Computed values

We ran DFT-PBEsol on Ge2SnTiO6 (P4/mmm, No. 123) and found that its CBM effective mass is 0.28 m0.
When LiNi2SbO4 (P4/nmm, No. 129) is calculated with PBE+U, the volume per atom is 13.0 A^3/atom.
When Tl3NbS2Se2 (Fmm2, No. 42) is calculated with PET-MAD-S 1.6 (machine-learned potential), the volume per atom is 30.3 A^3/atom.
When ordered Ta0.2Nb0.8N (P-6m2, No. 187) is calculated with PET-OMat-S (machine-learned potential), the wavenumber of the lowest-lying optical phonon at the Brillouin zone centre (negative if imaginary) is 95.01 1/cm.
When Sn2CuO3 (P4/nmm) is calculated with DFT (LDA), the density of states within about 0.4 eV of the Fermi energy is 0.222 states/eV per atom.
When GeGa2Te4 (I-4m2, No. 119) is calculated with DFT-PBE (remark: doubtful: it includes the strain energy of another functional's geometry), the formation energy is -0.12 eV atom⁻¹.
We ran DFT-r2SCAN on CaCO3 (Pnma, No. 62) and found that its volume per atom is 12.5 A^3/atom. As measured, CaCO3 (Pnma) has a volume of 11.35 Å³/atom (diffraction).
When AlBAsSb (R3m, No. 160) (+0.75% biaxial strain in the (0001) plane) is calculated with PBE+D3(BJ), the density of states within about 0.2 eV of the Fermi energy is 0.178 states/eV per atom, the Fermi velocity averaged over the Fermi surface is 3.884 10⁵ m/s, the ΔE vs. the undeformed cell is 0.627 meV per atom and the mean in-plane stress σ∥ (positive = tensile) is 0.752 GPa.